Simulation summary

| Formula | Symmetry | Method | Remark | Result | expt. |
|---|---|---|---|---|---|
| cobalt monotelluride | P63/mmc | r2SCAN+rVV10 | - | maximum local magnetic moment 1.49 μ_B; μ_0M_s 0.00 T; absolute spin polarisation at the Fermi level 0.0 %; E(lowest non-FM order) − E(FM) -15 meV per magnetic atom | - |
| CoF6Na2 | P42/mnm | PBE+U | - | maximum local magnetic moment 0.88 μ_B; μ_0M_s 0.00 T; E(lowest non-FM order) − E(FM) -1 meV per magnetic atom | - |
| FN4U5 | P-1 | DFT-r2SCAN | - | maximum local magnetic moment 1.90 μ_B; μ_0M_s 0.00 T; absolute spin polarisation at the Fermi level 0.0 %; E(lowest non-FM order) − E(FM) -25 meV per magnetic atom | - |
| CrMg2PSe | P4/nmm | r2SCAN+rVV10 | - | maximum local magnetic moment 3.11 μ_B; μ_0M_s 0.00 T; E(lowest non-FM order) − E(FM) -334 meV per magnetic atom | - |
| manganic oxide | I4/m | DFT-r2SCAN | - | maximum local magnetic moment 3.68 μ_B; μ_0M_s 0.00 T; E(lowest non-FM order) − E(FM) -36 meV per magnetic atom | Mn2O3 (Pbca): ordered moment = 3.3 μB (for Mn, 2 K, neutron powder diffraction) |
| F8Mn3V | P-31m | r2SCAN+U | - | maximum local magnetic moment 4.29 μ_B; μ_0M_s 0.66 T; E(lowest non-FM order) − E(FM) -11 meV per magnetic atom | - |
| CuF6Li2 | P42/mnm | DFT-r2SCAN | - | maximum local magnetic moment 0.56 μ_B; μ_0M_s 0.00 T; E(lowest non-FM order) − E(FM) -9.4 meV per magnetic atom | - |
| non-modulated tetragonal FeGaNi2 | - | DFT-PBE | - | maximum local magnetic moment 2.66 μ_B; μ_0M_s 0.82 T; absolute spin polarisation at the Fermi level 42 %; E(lowest non-FM order) − E(FM) 71 meV per magnetic atom | FeGaNi2 (orthorhombic martensite): saturation moment per atom = 0.792 μB (5 K) |
| CaEu4N3 | C2/m | DFT-r2SCAN | - | maximum local magnetic moment 6.59 μ_B; μ_0M_s 1.95 T; absolute spin polarisation at the Fermi level 95 %; E(lowest non-FM order) − E(FM) 16 meV per magnetic atom | - |
| F6FeSc | R-3 | DFT-r2SCAN | - | maximum local magnetic moment 4.06 μ_B; μ_0M_s 0.00 T; E(lowest non-FM order) − E(FM) -3 meV per magnetic atom | - |
| RbRuBrF5 | P21/m | DFT-r2SCAN | - | maximum local magnetic moment 1.51 μ_B; μ_0M_s 0.00 T; E(lowest non-FM order) − E(FM) -26 meV per magnetic atom | - |
| Sr2MnVO6 | Fm-3m | PBE+U | - | maximum local magnetic moment 3.53 μ_B; μ_0M_s 0.00 T; absolute spin polarisation at the Fermi level 0.0 %; E(lowest non-FM order) − E(FM) -6 meV per magnetic atom | - |
| Al2CoNi3 | P-3m1 | DFT-r2SCAN | - | maximum local magnetic moment 1.36 μ_B; μ_0M_s 0.00 T; absolute spin polarisation at the Fermi level 0.0 %; E(lowest non-FM order) − E(FM) -20 meV per magnetic atom | - |
| MoBr2F | Cmcm | r2SCAN+U+rVV10 | - | maximum local magnetic moment 1.69 μ_B; μ_0M_s 0.00 T; E(lowest non-FM order) − E(FM) -94 meV per magnetic atom | - |
| GdMgZn2 | Fm-3m | DFT-r2SCAN | - | maximum local magnetic moment 7.15 μ_B; μ_0M_s 0.00 T; absolute spin polarisation at the Fermi level 0.0 %; E(lowest non-FM order) − E(FM) -34 meV per magnetic atom | - |
| tripotassium hexafluorocobaltate | P-1 | r2SCAN+U | the magnetic order is undecided | maximum local magnetic moment 3.15 μ_B; μ_0M_s 0.00 T; E(lowest non-FM order) − E(FM) 0.0 meV per magnetic atom | - |
| iron trichloride | Imm2 | r2SCAN+U | - | maximum local magnetic moment 3.83 μ_B; μ_0M_s 0.00 T; E(lowest non-FM order) − E(FM) -42 meV per magnetic atom | FeCl3 (R-3): ordered moment = 4.3 μB (for Fe, 4.2 K) |
| AsCrSeZn | P3m1 | DFT-r2SCAN | - | maximum local magnetic moment 3.05 μ_B; μ_0M_s 0.44 T; absolute spin polarisation at the Fermi level 71 %; E(lowest non-FM order) − E(FM) 5 meV per magnetic atom | - |
| FeGa2 | I-42d | DFT-r2SCAN | - | maximum local magnetic moment 2.17 μ_B; μ_0M_s 0.00 T; E(lowest non-FM order) − E(FM) -218 meV per magnetic atom | - |
| Co2Fe2Ir3Rh | P4/mmm | DFT-r2SCAN | - | maximum local magnetic moment 3.41 μ_B; μ_0M_s 1.67 T; absolute spin polarisation at the Fermi level 58 %; E(lowest non-FM order) − E(FM) 31 meV per magnetic atom | - |
| Li2MnNiO4 | P1 | DFT-PBE | - | maximum local magnetic moment 2.45 μ_B; μ_0M_s 0.51 T; E(lowest non-FM order) − E(FM) -33 meV per magnetic atom | - |
| AcNaO4Tc | Aem2 | DFT-r2SCAN | - | maximum local magnetic moment 1.47 μ_B; μ_0M_s 0.00 T; E(lowest non-FM order) − E(FM) -223 meV per magnetic atom | - |
| Ni6GeS2 | I4mm | DFT-r2SCAN | the magnetic order is undecided | maximum local magnetic moment 0.33 μ_B; μ_0M_s 0.00 T; absolute spin polarisation at the Fermi level 0.0 %; E(lowest non-FM order) − E(FM) -2 meV per magnetic atom | - |
| B6GdTa2 | P6/mmm | DFT-PBE | - | maximum local magnetic moment 6.85 μ_B; μ_0M_s 0.00 T; absolute spin polarisation at the Fermi level 0.0 %; E(lowest non-FM order) − E(FM) -1 meV per magnetic atom | - |